Calculated properties

Formula	Space group	Theory	Volume [Å³ per atom]	experiment
monoclinic Ca2ReTcO6	P2_1	r2SCAN meta-GGA	11.2	-
calcite LuBO3	R-3c	DFT (PBE)	11.6	volume = 11.31 Å³/atom (diffraction)